delafossite CoPdO2 (R-3m): theory against experiment

Debye temperature. Calculations give 528.2 K with r2SCAN, 536 K with r2SCAN+U, 513 K with PBEsol and 503.4 K with PET-OMAD-S (machine-learned potential). In the lab it is 340 K (in the basal plane, from in-plane resistivity) and 310 K (along c, from out-of-plane resistivity).

Plasma energy. Calculations give 3.827 eV with r2SCAN+rVV10, 3.57 eV with PBEsol, 3.775 eV with r2SCAN, 3.77 eV with r2SCAN, from the optical spectrum, 3.83 eV with r2SCAN+rVV10, from the optical spectrum and 3.87 eV with r2SCAN+U. Measurements give 4.13 eV (in the basal plane, at 295 K, from the optical conductivity, on a single crystal), 0.285 eV (along c, at room temperature, from a fit to reflectance spectra, on a single crystal) and 4.09 eV (single crystal, in the basal plane, Drude fit to the optical conductivity).

Lattice constant c. Calculations give 18.25 Å with vdW-DF2, 17.63 Å with PBEsol, 17.61 Å with PBE0, 17.99 Å with rVV10, 17.61 Å with HSE06, 17.49 Å with LDA, 17.72 Å with r2SCAN+rVV10, 17.99 Å with BEEF-vdW, 17.78 Å with optB86b-vdW, 17.54 Å with HSE06+D3, 17.47 Å with HSEsol, 17.78 Å with rev-vdW-DF2, 17.84 Å with PBE and 17.75 Å with r2SCAN. Experiment gives 17.73 Å (3R delafossite, 300 K), 17.743 Å (delafossite) and 17.746 Å (delafossite 3R, hexagonal setting, powder X-ray diffraction).